How well do first-principles methods describe Heusler CuAuZn2 (Fm-3m)?

Lattice constant a
- calculated, DFT-PBE: 6.174 Å
- calculated, DFT-PBEsol: 6.063 Å
- lab: 6.127 Å (diffraction)

Volume
- calculated, DFT-PBE: 14.71 Å³/atom
- calculated, DFT-PBEsol: 13.93 Å³/atom
- calculated, DFT (r2SCAN): 14.14 Å³/atom
- calculated, PET-OMAD-S (machine-learned potential): 13.91 Å³/atom
- calculated, SevenNet-l3i5 (machine-learned potential): 14.78 Å³/atom
- calculated, RPBE: 15.14 Å³/atom
- calculated, revPBE: 15.07 Å³/atom
- calculated, MACE-MPA-0 (machine-learned potential): 14.73 Å³/atom
- calculated, PBE+D3: 14.27 Å³/atom
- calculated, PET-MAD-S 1.6 (machine-learned potential): 14.13 Å³/atom
- lab: 14.38 Å³/atom (diffraction)
- lab: 14.26 Å³/atom (diffraction)